Simulation summary

At the DFT-r2SCAN level, AuLa2Pd3Sb4 (P-4m2) shows an electrons per atom (filled shells, La 5d) of 2.1, a band centre from the Fermi level (filled shells, La 5d) of -2.60 eV, an electrons per atom (filled shells, La 4f) of 0.2, a band centre from the Fermi level (filled shells, La 4f) of -1.64 eV, an electrons per atom (filled shells, Pd 4d) of 9.3 and a band centre from the Fermi level (filled shells, Pd 4d) of -3.59 eV. According to DFT-r2SCAN, Ni5TiZn2 (I4/mmm) has a states at the Fermi level of 0.65 per eV per atom. According to r2SCAN shifted to the HSE06 gap, Bi2MgNi2Zr (I-42d) has a refractive index at 589 nm (across c) of 4.69 and a refractive index at 589 nm (along c) of 4.22. According to DFT-r2SCAN, AuCu4Ge3La2 (P-4m2) has an absorption of a small sphere in water (400 to 700 nm) of 19 μm²/μm³ and an absorption of a small sphere in water (700 to 1350 nm) of 5.9 μm²/μm³. At the DFT-r2SCAN level, CoNi2 (Pnma) shows a resistivity times mean free path along worst axis of 11.5 ×10⁻¹⁶ Ω m² and a spin polarisation of current of 79 %. According to DFT-r2SCAN, Cr2S3 (R-3c) has a mean electron mass of 1.80 electron masses. At the DFT-r2SCAN level, C40H32N2O2 (C2) shows a r2SCAN gap without the coupling of 2.15 eV. According to DFT-r2SCAN, CaPd7Sb2 (I4/mmm) has a shear modulus of 30.9 GPa, a Young's modulus of 85.4 GPa, a Poisson ratio of 0.38, a density of 9.28 g/cm³, a hydrostatic bulk modulus of 121 GPa and a universal anisotropy index of 1.9. According to r2SCAN+SOC, Br8Ga2Pt (C2/m) has a r2SCAN gap with the coupling of 1.98 eV. According to DFT-HSE06, anatase-type zirconium dioxide has a calculated least direct gap of 5.78 eV and a calculated band gap with spin-orbit coupling of 5.55 eV. As measured, ZrO2 (monoclinic, P21/c) has a smallest direct gap of 5.3 eV (electron energy loss spectroscopy). As measured, ZrO2 (phase not stated) has a band gap of 5.8 eV. At the DFT-r2SCAN level, AgF11Ir2 (I4/mcm) shows a hole mass (in the ab plane) of 25 m_e. At the DFT-r2SCAN level, Co2Ni2Pt3 (C2/m) shows a states at Fermi level with spin-orbit coupling of 0.89 per eV per atom and a cohesive energy with spin-orbit coupling of 4.87 eV/atom.